rhombohedral Zn5S3Se2 (space group R3m, no. 160) by LDA => theoretical smallest direct gap 1.529 eV
tetragonal YBi2O4Cl (space group P4/mmm, no. 123) by HSE06@PBE => theoretical band gap 2.42 eV [lab value: optical gap = 2.5 eV (from a Tauc plot that assumes an indirect gap, at an unstated temperature, by diffuse reflectance, on a powder)]
monoclinic Zn2As2O7 (space group C2/m, no. 12), -1.2% isotropic strain within the (010) plane by PBE => electron effective mass 0.27 m_e
cubic Laves phase HfZn2 by SevenNet-l3i5 (machine-learned potential) => lowest optical phonon at the zone centre (negative if imaginary) 85.94 cm⁻¹
LiInPb2O6 (space group Pmm2) by PBEsol => volume 15.0 Å³/atom
monoclinic HfTi2O6 (space group C2, no. 5) by PBEsol => volume 20.8 Å³/atom
orthorhombic GeSiO4 (space group Cmmm, no. 65) by HSE06@PBE => theoretical band gap 5.04 eV
body-centered cubic V by PBE => lattice constant a 2.997 Å, density 6.285 g/cm³, mean distance to the nearest neighbour 2.595 Å [lab value: a = 3.04 Å (bcc, 298 K), density = 6100 kg/m³ (at STP)]